Simulation summary

[PBEsol] Ga2In5Sb7 [I-4m2]: formation energy = -0.1 eV/atom
[PBEsol] PdHfHg [P4/nmm]: volume = 19 Å³/atom
[PBEsol] SrH4O2Cl2 [C2/m]: mean distance to the nearest neighbour = 1.408 Å, lattice constant c = 4.358 Å, mean distance from Cl to its 2 nearest neighbours = 2.129 Å
[r²SCAN] β-cristobalite-type GeO2 [I-42d], +1% biaxial strain in the (001) plane: energy relative to the unstrained cell = 0.060 meV/atom, mean in-plane stress, positive in tension = 0.347 GPa
[PBEsol] HgAu2GeTeSSe2 [P1]: calculated smallest direct gap = 0.582 eV
[PBEsol] Ga2In2Ba [I4/mmm], under biaxial strain of +2.4% in the (110) plane (remark: without LO-TO splitting): highest zone-center phonon = 195 cm-1
[r²SCAN+SOC] CuScMg [Cmcm]: volume = 18 Å³/atom
[PBEsol+DMFT] CuTi2ZrO [I4/mcm]: calculated band gap = 0.0 eV
[r²SCAN] MnCN2 [P-6m2], in the FeCN2 lattice: magnetic moment = 0.0 μB/atom
[SevenNet-0 (machine-learned potential)] ilmenite-type MnZnO3 (remark: without LO-TO splitting): highest zone-center phonon = 621 cm-1
[r²SCAN] Ga4Pt2ScSr [Amm2]: density of states within about 0.2 eV of the Fermi level = 0.472 states/eV per atom
[HSE06@PBE] YRbS2 [R-3m], P = 0.5 GPa: calculated band gap = 3.3 eV [experiment: YRbS2 (R-3m): band gap = 4.04 eV (doped, band edge in photoluminescence excitation)]
[OFR2] W2Mo2Te3S3Se2 [Pm]: electron effective mass = 0.72 m_e
[GW (G0W0@HSE06)] Zn3PbSe2Te2 [Amm2], in the PbCd3Se2Te2 lattice: calculated band gap = 1.9 eV
[MACE-MPA-0 (machine-learned potential)] Co3Cu [Immm]: highest zone-centre vibration of the computed cell = 234.5 cm⁻¹
[r²SCAN] Sc2GaN3 [Immm]: elastic Debye temperature = 755.1 K
[PBEsol] Lu6WS12 [R-3] (remark: without LO-TO splitting): highest zone-center phonon = 414 cm-1
[PBEsol] Zn3CdSe2STe [Cm]: lowest optical phonon at the zone centre (negative if imaginary) = 51.58 cm⁻¹
[PBEsol] Bi2TiZr3P2 [P3m1]: lowest optical phonon at the zone centre (negative if imaginary) = 71.38 cm⁻¹
[WC] Ga2In3P2As3 [C2] (remark: doubtful: the gap is so narrow that the bands may be inverted): electron effective mass = 0.02 m_e
[PBEsol] delafossite AlCuO2 [R-3m] (remark: without LO-TO splitting): highest zone-center phonon = 757 cm-1 [experiment: highest zone-centre phonon = 767 cm⁻¹ (delafossite, powder, Raman spectroscopy)]
[HISS] ramsdellite TiO2 [Pnma], at 5 GPa: calculated smallest direct gap = 5.128 eV [experiment: TiO2 (anatase, I41/amd) at ambient pressure: smallest direct gap = 3.98 eV (experiment quoted from earlier work)]
[PET-OMAD-S (machine-learned potential)] Sn2TlRbCl6 [R3]: bulk modulus = 12 GPa
[r²SCAN] In2AlTi6N3 [C2/m]: volume = 14 Å³/atom
[DD-PBE0] W3S5Te [Cm]: calculated smallest direct gap = 1.502 eV
[PBEsol] CaO: mean lattice thermal conductivity at 300 K = 25.86 W/(m K), mean lattice thermal conductivity at 300 K with a single isotope of each element = 26.92 W/(m K) [experiment: thermal conductivity = 14 W/(m K) (ceramic, pore-free)]
[r²SCAN+rVV10] SnS2 [R-3m], +1.5% axial strain in the [1-100] direction: calculated band gap = 1.6 eV [experiment: unstrained SnS2 (CdI2 type, berndtite, P-3m1): band gap = 2.2 eV]
[HSE06+D3(BJ)] ZrHf2Se2Te4 [P3m1], +0.8% axial strain in the [11-20] direction: calculated band gap = 0.0 eV
[LDA] SnSiO4 [Cmmm], -3% biaxial strain in the (001) plane: energy relative to the unstrained cell = 25.48 meV/atom, mean in-plane stress, positive in tension = -14.40 GPa
[LDA] ZnBeI2Br2 [C2]: hole mass (harmonic mean over directions) = 1.587 m_e
[r²SCAN] CoVSi [F-43m] (remark: without LO-TO splitting): highest zone-center phonon = 373 cm-1
[LDA] Ga4La [I4/mmm]: volume = 20 Å³/atom